First-principles data

In experiments on NiSSb (P213), the band gap is 0 eV (metallic, no gap). We ran HSE on ullmannite (NiSSb) and found that its calculated band gap is 0.00 eV.